Task: estimate the r2SCAN result for substitutional O on the F site in matlockite-type SrFCl (with 12.5% oxygen).
Answer: calculated widest DOS gap near the Fermi level E$_{F}$ 4.524 eV and calculated occupied-unoccupied gap 1.487 eV

Q: What does r2SCAN give for a neutral As vacancy (site 4 of 5) in trigonal In$_{6}$PAs$_{5}$ (No. 156) (36-atom supercell) (remark: doubtful)?
A: The calculated widest DOS gap near the Fermi level E$_{F}$ is 0.264 eV.

Q: What does HSE06@PBE give for substitutional N on the O site in tetragonal hafnia (+1% equibiaxial strain parallel to (001), N doping level 25%)?
A: The calculated widest DOS gap near the Fermi level E$_{F}$ is 1.659 eV, the calculated occupied-unoccupied gap is 1.551 eV, the total spin magnetic moment of the cell is 1 μ_B and the largest local magnetic moment (spin contribution) is 0.265 μ_B.
In the lab, undoped HfO2 (phase not stated) shows a band gap of 5.9 eV.

Task: estimate the LAK result for substitutional Al on the Hf site (4-fold site) in tetragonal hafnium(IV) nitride (No. 141) (1/12 substitution).
Answer: calculated widest DOS gap near the Fermi level E$_{F}$ 1.721 eV and calculated occupied-unoccupied gap 0.000 eV
When undoped Hf3N4 (I-43d) is measured, the band gap is 1.8 eV (at an unstated temperature, by x-ray absorption and emission).

Q: What does HSE06 give for tetragonal Pb$_{3}$ZrTi$_{2}$O$_{9}$ (No. 99)?
A: The calculated widest DOS gap near the Fermi level E$_{F}$ is 3.174 eV and the calculated occupied-unoccupied gap is 3.174 eV.

Task: estimate the HSE06@PBE result for Sr substituting for K (site 1 of 4) in K6BiSbS8 (Cm) (16.7% Sr).
Answer: calculated widest DOS gap near the Fermi level E$_{F}$ 1.006 eV, calculated occupied-unoccupied gap 0.698 eV, total spin magnetic moment of the cell 0.991 μ_B and largest local magnetic moment (spin contribution) 0.132 μ_B

Q: What does PBE give for monoclinic HfSn$_{2}$SiO$_{8}$ (No. 12)?
A: The calculated widest DOS gap near the Fermi level E$_{F}$ is 2.109 eV and the calculated occupied-unoccupied gap is 2.109 eV.

Q: What does PBEsol give for O3-sodium cobalt oxide (No. 166) (remark: doubtful)?
A: The calculated widest DOS gap near the Fermi level E$_{F}$ is 0.949 eV and the calculated occupied-unoccupied gap is 0.949 eV.

Task: estimate the PBE result for a neutral In vacancy (site 3 of 3) in BiIn3O6 (R3) (30-atom cell).
Answer: calculated widest DOS gap near the Fermi level E$_{F}$ 1.037 eV and calculated occupied-unoccupied gap 0.000 eV

Task: estimate the r2SCAN result for a neutral O vacancy (site 4 of 4) in monoclinic ordered Ge$_{0.75}$Si$_{0.25}$O$_{2}$ (No. 10) (48-atom supercell).
Answer: calculated widest DOS gap near the Fermi level E$_{F}$ 2.809 eV and calculated occupied-unoccupied gap 2.809 eV

Q: What does optB86b-vdW give for tetragonal zirconium nickel tin (No. 119) (ε$_{biaxial}$ = -1%, strain plane (001))?
A: The calculated widest DOS gap near the Fermi level E$_{F}$ is 0.445 eV and the calculated occupied-unoccupied gap is 0.445 eV.
As measured, unstrained ZrNiSn (half-Heusler, F-43m) has a band gap of 0.66 eV (single crystal, ARPES).

Task: estimate the HSE06 result for a two-dimensional crystal of ordered In$_{0.5}$Ga$_{0.5}$S.
Answer: calculated widest DOS gap near the Fermi level E$_{F}$ 2.809 eV and calculated occupied-unoccupied gap 2.809 eV

Q: What does PBE0@PBE give for substitutional Si on the As site in triclinic ordered Rb$_{0.5}$K$_{0.5}$AsF$_{6}$ (No. 2) (1/4 substitution)?
A: The calculated widest DOS gap near the Fermi level E$_{F}$ is 6.564 eV, the calculated occupied-unoccupied gap is 1.831 eV, the total spin magnetic moment of the cell is 1 μ_B and the largest local magnetic moment (spin contribution) is 0.126 μ_B.

Task: estimate the HSE06 result for a neutral Na vacancy in K2NaCl3 (P-3m1) (under -1.2% of biaxial strain in the (0001) plane ({111} on the underlying cubic axes), 24-atom cell).
Answer: calculated widest DOS gap near the Fermi level E$_{F}$ 6.114 eV, calculated occupied-unoccupied gap 0.000 eV, total spin magnetic moment of the cell 1 μ_B and largest local magnetic moment (spin contribution) 0.125 μ_B

Q: What does PBE give for a neutral S vacancy in a sheet of ZrS2 (36-atom cell)?
A: The calculated widest DOS gap near the Fermi level E$_{F}$ is 1.286 eV and the calculated occupied-unoccupied gap is 0.000 eV.

Q: What does PBE0@PBE give for a neutral Sn antisite on the Hf site (site 3 of 3) in trigonal SnHf$_{3}$O$_{8}$ (No. 156) (36-atom supercell)?
A: The calculated widest DOS gap near the Fermi level E$_{F}$ is 5.801 eV and the calculated occupied-unoccupied gap is 5.801 eV.

Q: What does PBE0@PBE give for a neutral O vacancy (site 2 of 3) in beta-Ga2O3 (C2/m) (30-atom cell)?
A: The calculated widest DOS gap near the Fermi level E$_{F}$ is 3.615 eV and the calculated occupied-unoccupied gap is 3.615 eV.
As measured, undoped Ga2O3 (C2/m) has a band gap of 4.9 eV (bulk).

Task: estimate the PBE0+D3(BJ)-ATM result for a neutral Na vacancy in monoclinic Na$_{2}$Cu$_{2}$TeO$_{6}$ (No. 12) (33-atom supercell).
Answer: calculated widest DOS gap near the Fermi level E$_{F}$ 2.567 eV, calculated occupied-unoccupied gap 0.000 eV, total spin magnetic moment of the cell 1 μ_B and largest local magnetic moment (spin contribution) 0.742 μ_B

Q: What does PBEsol give for chalcopyrite ZnSiP2 (I-42d)?
A: The calculated widest DOS gap near the Fermi level E$_{F}$ is 1.110 eV and the calculated occupied-unoccupied gap is 1.110 eV.
Experimentally, it has a band gap of 2.1 eV (chalcopyrite).

Q: What does HSE06@PBE give for monoclinic ordered In$_{0.8}$Al$_{0.2}$As$_{0.2}$P$_{0.8}$ (No. 8)?
A: The calculated widest DOS gap near the Fermi level E$_{F}$ is 1.180 eV and the calculated occupied-unoccupied gap is 1.180 eV.

Task: estimate the RPBE result for a neutral S vacancy in monoclinic ordered MgS$_{0.5}$Se$_{0.5}$ (No. 12) (-2.4% biaxial strain in the (11$\bar{2}$0) plane (cubic {110}), 72-atom supercell).
Answer: calculated widest DOS gap near the Fermi level E$_{F}$ 1.225 eV and calculated occupied-unoccupied gap 1.225 eV

Q: What does HSEsol give for substitutional Ag on the Cr site in a sheet of chromium silicon telluride (1/6 substitution)?
A: The calculated widest DOS gap near the Fermi level E$_{F}$ is 0.549 eV, the total spin magnetic moment of the cell is 13 μ_B and the largest local magnetic moment (spin contribution) is 3.454 μ_B.

Task: estimate the B3LYP result for a neutral O vacancy in AuCuO (Cmme) (24-atom cell).
Answer: calculated widest DOS gap near the Fermi level E$_{F}$ 2.068 eV and calculated occupied-unoccupied gap 2.068 eV

Q: What does PBEsol give for B substituting for Si (site 1 of 3) in Ge5Si3 (R3m) (1 in 12)?
A: The calculated widest DOS gap near the Fermi level E$_{F}$ is 0.360 eV and the calculated occupied-unoccupied gap is 0.000 eV.